Lattice constant c: theory against experiment

Yb2InGe2 (P4/mbm). Calculations give 4.29 Å with r2SCAN. Measurements give 4.303 Å (120 K, diffraction).

MnFeAs (P-62m). Calculations give 3.354 Å with PBEsol, 3.342 Å with PBE and 3.327 Å with r2SCAN. Measurements give 3.544 Å (diffraction).

PbGeTeO6 (P312). Calculations give 5.511 Å with HSE06 and 5.481 Å with r2SCAN. In the lab it is 5.449 Å (powder X-ray diffraction), 5.449 Å (powder, X-ray diffraction) and 5.448 Å (trigonal layered, ordered Ge/Te octahedra, powder X-ray diffraction).

KSn4P3O12 (R3c). Calculations give 24.53 Å with r2SCAN and 25.21 Å with PBE. In the lab it is 24.363 Å (X-ray diffraction) and 24.475 Å (293 K, diffraction).

C5N4 (R3c). Calculations give 11.35 Å with r²SCAN+D3(BJ) and 11.58 Å with HSE06+D3. In the lab it is 11.625 Å.

NpAsS (P4/nmm). Calculations give 7.93 Å with PBEsol. In the lab it is 8.344 Å (ZrSiS type).

CeCuOSe (P4/nmm). Calculations give 8.63 Å with PBEsol. Experiment gives 8.711 Å.

Mn3Ta2O8 (I41/a). Calculations give 9.817 Å with HSE06, 9.641 Å with LDA, 9.743 Å with PBEsol, 9.797 Å with r2SCAN and 9.816 Å with PBE0. In the lab it is 9.772 Å (100 K, diffraction).